Simulation summary

Q: What does DFT (PBE) give for Al2GaNP2 (I-4m2)?
A: The CBM effective mass is 0.11 m0.

Q: What does DFT (PBEsol) give for Ti3SnBa2O9 (P4/mmm)?
A: The formation enthalpy is -2.91 eV per atom.

Task: estimate the revPBE+D3(BJ) result for ordered In0.5Ga0.5N (Cm).
Answer: mh* (harmonic average over directions) 0.204 m0

Task: estimate the revPBE result for ordered Mg0.5Cd0.5S0.5Se0.5 (R3m).
Answer: V/N 21.3 Å³/atom

Q: What does HSE06@PBE give for ordered InP0.8As0.2 (I-4) (at 2 GPa)?
A: The calculated minimum direct energy gap is 1.076 eV.

Task: estimate the DFT (PBE) result for SnCu6Sb (Pmm2) (-1.5% uniaxial strain along [001]) (remark: doubtful).
Answer: strain energy 0.834 meV/atom

Task: estimate the hybrid DFT (HSE06) result for ordered Sn0.25Ge0.5Si0.25O2 (P3m1).
Answer: calculated minimum direct energy gap 4.657 eV

Q: What does DFT (PBEsol) give for Zn2AgCa (Fm-3m)?
A: The N(E) within ~0.2 eV of EF is 0.494 states/eV per atom and the average Fermi velocity is 6.544 10⁵ m/s.

Task: estimate the SevenNet-0 (machine-learned potential) result for LaScO3 (R-3c).
Answer: V/N 13.6 Å³/atom
When LaScO3 (Pnma) is measured, the volume is 13.31 Å³/atom (diffraction).

Task: estimate the PET-OMat-S (machine-learned potential) result for ordered InAs0.2Sb0.8 (R3m).
Answer: single-crystal elastic constant C44 14.74 GPa, polycrystalline Poisson's ratio ν (Hill average) 0.310, Vickers hardness predicted by an empirical model 2.620 GPa, polycrystalline longitudinal elastic wave velocity vl 3.425 km/s, transverse sound velocity vt of the polycrystalline aggregate 1.798 km/s and Debye temperature ΘD from the average sound velocity 182.8 K

Q: What does DFT (PBE) give for ordered Mg0.25Zn0.75O (I-42m) (+1.5% biaxial strain in the (001) plane)?
A: The out-of-plane strain normal to (001) is -2.253 %.

Task: estimate the DFT (PBEsol) result for ordered GeS0.5Se0.25Te0.25 (Cm) (+3% uniaxial strain along [001]).
Answer: unit cell dimension a 12.97 Å, length of lattice vector b 3.935 Å, c 6.912 Å, theoretical density 5.362 g/cm³, average nearest-neighbor distance 2.557 Å and shortest center-to-vertex distance in the Ge coordination polyhedron 2.425 Å

Q: What does DFT (LDA) give for ordered Rb0.5Na0.5PbF3 (P4/mmm)?
A: The calculated minimum direct energy gap is 3.271 eV.

Task: estimate the PET-OMAD-S (machine-learned potential) result for Bi3Sr5 (P63/mcm) (+0.75% uniaxial strain along [1-100]).
Answer: strain energy 0.408 meV/atom and stress along the uniaxial loading direction (positive for tension) 0.456 GPa

Task: estimate the PET-OMat-S (machine-learned potential) result for PbGe (F-43m) (at 4 GPa).
Answer: bulk modulus B 53 GPa

Task: estimate the HSE06@PBE result for ordered Ge2.5Si0.5N4 (Pm) (+1.5% uniaxial strain along [010]).
Answer: calculated minimum direct energy gap 3.670 eV